First-principles data

| Crystal | Symmetry | System | observed | Method | Result |
|---|---|---|---|---|---|
| D019 yttrium trialuminide | - | - | a = 6.276, c = 4.582 Å (Ni3Sn type, single crystal, X-ray diffraction); YAl3 (hexagonal, high-temperature): density = 3.6 g/cm³ | DFT-r2SCAN | lattice constant a 6.300 Å; lattice constant c 4.562 Å; density 3.597 g/cm³; mean distance to the nearest neighbour 2.823 Å |
| Sc$_2$S$_2$Te | Immm | +3% (100) biaxial strain | - | DFT-r2SCAN | lattice constant a 3.855 Å; lattice constant b 5.245 Å; lattice constant c 13.01 Å; density 3.555 g/cm³; mean distance to the nearest neighbour 2.637 Å; shortest distance from S to its first shell of neighbours 2.562 Å |
| Ca$_8$N$_2$P$_2$TeSe | Amm2 | - | - | DFT-HSE06 | lattice constant a 6.593 Å; lattice constant b 6.582 Å; lattice constant c 15.15 Å; density 3.118 g/cm³; mean distance to the nearest neighbour 2.552 Å |
| TaMo$_3$Se$_7$Te | P3m1 | at a pressure of 3 GPa | - | r2SCAN+D3(BJ) | lattice constant a 3.334 Å; lattice constant c 25.24 Å; density 7.854 g/cm³; mean distance to the nearest neighbour 2.545 Å; shortest distance from Se to its first shell of neighbours 2.510 Å; longest distance from Se to its first shell of neighbours 2.561 Å |
| MoTe2 | P-6m2 | - | MoTe2 (hexagonal, P63/mmc): density = 7.7 g/cm³ (298 K) | r2SCAN+rVV10 | lattice constant a 3.540 Å; lattice constant c 22.00 Å; density 7.325 g/cm³; mean distance to the nearest neighbour 2.720 Å |
| GeC (germanium carbide) | R$\bar{3}$m | - | - | DFT-r2SCAN | lattice constant a 3.228 Å; lattice constant c 16.40 Å; density 5.699 g/cm³; mean distance to the nearest neighbour 1.786 Å; shortest distance from Ge to its first shell of neighbours 1.997 Å; longest distance from Ge to its first shell of neighbours 1.997 Å |
| AgF (silver fluoride) | P6$_3$/mmc | +1.2% (0001) biaxial strain | unstrained AgF (Fm-3m): density = 7.076 g/cm³ (293 K) | DFT-r2SCAN | lattice constant a 3.192 Å; lattice constant c 6.492 Å; density 7.354 g/cm³; mean distance to the nearest neighbour 2.456 Å; shortest distance from F to its first shell of neighbours 2.456 Å; longest distance from F to its first shell of neighbours 2.456 Å |
| Ru2CuAl3 | Cmmm | at 2.5 GPa | - | DFT-r2SCAN | lattice constant a 4.109 Å; lattice constant b 12.44 Å; lattice constant c 3.039 Å; density 7.413 g/cm³; mean distance to the nearest neighbour 2.527 Å; shortest distance from Al to its first shell of neighbours 2.494 Å |
| CsCu$_2$BiCl$_6$ | R$\bar{3}$ | at a pressure of 0.5 GPa | - | DFT-r2SCAN | lattice constant a 6.818 Å; lattice constant c 24.09 Å; density 3.502 g/cm³; mean distance to the nearest neighbour 2.387 Å; shortest distance from Cu to its first shell of neighbours 2.215 Å; longest distance from Cu to its first shell of neighbours 2.215 Å |
| GaAl2PSb2 | P3m1 | +1.2% biaxial strain in the (0001) plane | - | DFT-r2SCAN | lattice constant a 4.260 Å; lattice constant c 10.26 Å; density 4.102 g/cm³; mean distance to the nearest neighbour 2.530 Å; shortest distance from Al to its first shell of neighbours 2.361 Å; longest distance from Al to its first shell of neighbours 2.665 Å |
| Na$_2$ThP$_2$ | P$\bar{3}$m1 | - | - | DFT-r2SCAN | lattice constant a 4.386 Å; lattice constant c 7.377 Å; density 4.593 g/cm³; mean distance to the nearest neighbour 2.860 Å |
| BaMn$_2$Sn$_2$ | I4/mmm | - | - | DFT-PBEsol | lattice constant a 4.605 Å; lattice constant c 11.50 Å; density 6.601 g/cm³; mean distance to the nearest neighbour 2.862 Å |
| Cd$_4$SSe$_3$ | Pmn2$_1$ | at a pressure of 1.5 GPa | - | DFT-HSE06 | lattice constant a 8.526 Å; lattice constant b 7.384 Å; lattice constant c 6.948 Å; density 5.456 g/cm³; mean distance to the nearest neighbour 2.569 Å; shortest distance from Cd to its first shell of neighbours 2.531 Å |
| Al$_2$HfN$_2$ | C2/m | - | - | r2SCAN+D3(BJ) | lattice constant a 5.133 Å; lattice constant b 2.970 Å; lattice constant c 7.567 Å; density 7.701 g/cm³; mean distance to the nearest neighbour 2.037 Å; mean distance from Al to its 3 nearest neighbours 1.969 Å |
| GeSi$_3$ | P$\bar{4}$m2 | at a pressure of 2 GPa | - | DFT-r2SCAN | lattice constant a 3.857 Å; lattice constant c 5.447 Å; density 3.215 g/cm³; mean distance to the nearest neighbour 2.353 Å; shortest distance from Ge to its first shell of neighbours 2.377 Å; longest distance from Ge to its first shell of neighbours 2.377 Å |
| wolframite indium niobate | - | at a pressure of 8 GPa | InNbO4 (P2/c): a = 4.836, b = 5.771, c = 5.144 Å (powder X-ray diffraction, on the paper's own axes) | DFT-HSE06 | lattice constant a 4.800 Å; lattice constant b 5.688 Å; lattice constant c 5.073 Å; density 6.517 g/cm³; mean distance to the nearest neighbour 1.929 Å; shortest distance from O to its first shell of neighbours 1.860 Å |
| In$_4$NAs$_3$ | Amm2 | -2.25% (001) biaxial strain | - | DFT-r2SCAN | lattice constant a 4.015 Å; lattice constant b 8.096 Å; lattice constant c 11.99 Å; density 5.948 g/cm³; mean distance to the nearest neighbour 2.400 Å; shortest distance from As to its first shell of neighbours 2.541 Å |
| ZrTiNi$_2$Ge$_4$ | P4mm | at a pressure of 10 GPa | - | DFT-r2SCAN | lattice constant a 3.670 Å; lattice constant c 8.516 Å; density 7.919 g/cm³; mean distance to the nearest neighbour 2.494 Å |
| Sn$_5$Ge$_4$Si | Imm2 | at a pressure of 2 GPa | - | DFT-r2SCAN | lattice constant a 4.257 Å; lattice constant b 4.262 Å; lattice constant c 30.26 Å; density 5.519 g/cm³; mean distance to the nearest neighbour 2.586 Å; shortest distance from Sn to its first shell of neighbours 2.615 Å |
| ZnO (zinc oxide) | I4cm | - | ZnO (zincite, P63mc): density = 5.675 g/cm³ (at STP) | DFT-r2SCAN | lattice constant a 6.402 Å; lattice constant c 5.203 Å; density 5.069 g/cm³; mean distance to the nearest neighbour 1.909 Å; shortest distance from O to its first shell of neighbours 1.909 Å; longest distance from O to its first shell of neighbours 2.025 Å |
| TiSnS$_2$Se$_2$ | Pm | at a pressure of 6 GPa | - | r2SCAN+D3(BJ) | lattice constant a 5.483 Å; lattice constant b 3.526 Å; lattice constant c 6.267 Å; density 5.326 g/cm³; mean distance to the nearest neighbour 2.480 Å |
| SiTe$_2$ (silicon ditelluride) | I$\bar{4}$2d | uniaxial strain ε = +1.6% along [001] | unstrained SiTe2 (phase not stated): density = 4.39 g/cm³ | DFT-r2SCAN | lattice constant a 6.423 Å; lattice constant c 10.06 Å; density 4.534 g/cm³; mean distance to the nearest neighbour 2.530 Å; shortest distance from Si to its first shell of neighbours 2.530 Å; longest distance from Si to its first shell of neighbours 2.530 Å |
| hexagonal beta-CuCNS | - | - | a = 3.856, c = 10.97 Å (β, 2H, single crystal, X-ray diffraction); CuCNS (phase not stated): density = 2843 kg/m³ (298 K) | DFT-PBEsol | lattice constant a 3.752 Å; lattice constant c 10.86 Å; density 3.050 g/cm³; mean distance to the nearest neighbour 1.469 Å |
| Mg2CoSn | P63/mmc | -2% uniaxial strain along [11-20] | - | DFT-r2SCAN | lattice constant a 4.403 Å; lattice constant c 8.686 Å; density 5.234 g/cm³; mean distance to the nearest neighbour 2.677 Å; shortest distance from Co to its first shell of neighbours 2.514 Å; longest distance from Co to its first shell of neighbours 3.004 Å |
| YTlGeI$_6$ | P312 | - | - | DFT-r2SCAN | lattice constant a 7.762 Å; lattice constant c 7.567 Å; density 4.741 g/cm³; mean distance to the nearest neighbour 3.067 Å |
| VB$_2$ (vanadium diboride) | R$\bar{3}$m | - | VB2 (P6/mmm): density = 5.05 g/cm³ | DFT-r2SCAN | lattice constant a 2.932 Å; lattice constant c 20.02 Å; density 4.851 g/cm³; mean distance to the nearest neighbour 1.872 Å; shortest distance from B to its first shell of neighbours 1.694 Å; longest distance from B to its first shell of neighbours 1.790 Å |
| Cu10InSn | C2/m | -2.4% biaxial strain in the (010) plane | - | DFT-r2SCAN | lattice constant a 7.554 Å; lattice constant b 7.929 Å; lattice constant c 5.477 Å; density 9.364 g/cm³; mean distance to the nearest neighbour 2.496 Å; shortest distance from Sn to its first shell of neighbours 2.595 Å |
| GdYIr$_3$Ga | R3m | at a pressure of 4 GPa | - | DFT-PBEsol | lattice constant a 5.469 Å; lattice constant c 11.95 Å; density 14.37 g/cm³; mean distance to the nearest neighbour 2.674 Å; shortest distance from Y to its first shell of neighbours 2.945 Å; longest distance from Y to its first shell of neighbours 3.306 Å |
| monoclinic HfO2 | P21/c | - | a = 5.117, b = 5.175, c = 5.291 Å (on the paper's own axes), density = 10.3 g/cm³ (monoclinic, powder) | DFT-r2SCAN | lattice constant a 5.114 Å; lattice constant b 5.182 Å; lattice constant c 5.295 Å; density 10.10 g/cm³; mean distance to the nearest neighbour 2.074 Å; β of the conventional cell 99.47 ° |
| Sr3Al2As4 | C2/c | +0.75% biaxial strain in the (100) plane | unstrained Sr3Al2As4 (monoclinic, C2/c): density = 4.259 g/cm³ (200 K, from X-ray cell) | DFT-r2SCAN | lattice constant a 13.48 Å; lattice constant b 10.55 Å; lattice constant c 6.903 Å; density 4.170 g/cm³; mean distance to the nearest neighbour 2.688 Å; shortest distance from As to its first shell of neighbours 2.473 Å |
| Co$_2$HfSi$_2$ | I4/mmm | at a pressure of 4 GPa | - | DFT-PBEsol | lattice constant a 3.665 Å; lattice constant c 9.469 Å; density 9.205 g/cm³; mean distance to the nearest neighbour 2.328 Å; shortest distance from Co to its first shell of neighbours 2.202 Å; longest distance from Co to its first shell of neighbours 2.202 Å |
| K$_2$ScTlI$_6$ | R3 | - | - | DFT-r2SCAN | lattice constant a 8.524 Å; lattice constant c 21.58 Å; density 3.995 g/cm³; mean distance to the nearest neighbour 3.081 Å |